Simulation summary

According to r2SCAN, Cu2S2SeSn (space group Cmc21, No. 36) has a bulk modulus of 69 GPa.
According to r2SCAN, As7Mn6Ni16 (111) (space group Fm-3m, No. 225) has an E_ads(H) from r2SCAN of -0.83 eV, an E_ads(O) from r2SCAN of -1.27 eV and a r2SCAN-calculated ΔΔE_ads(H − O) of 0.44 eV.
At the PBEsol level, LiPt7 (space group Fm-3m, No. 225) (compare: mixture) shows a V_PBEsol of 14.55 Å3/atom and an E_form at the PBEsol level of -0.245 eV atom⁻¹. As measured, it has a volume of 14.41 Å³/atom (diffraction).
According to r2SCAN, NiO6PtSr3 (11-20) (space group R-3c, No. 167) has a γ_surf of 1.07 J/m².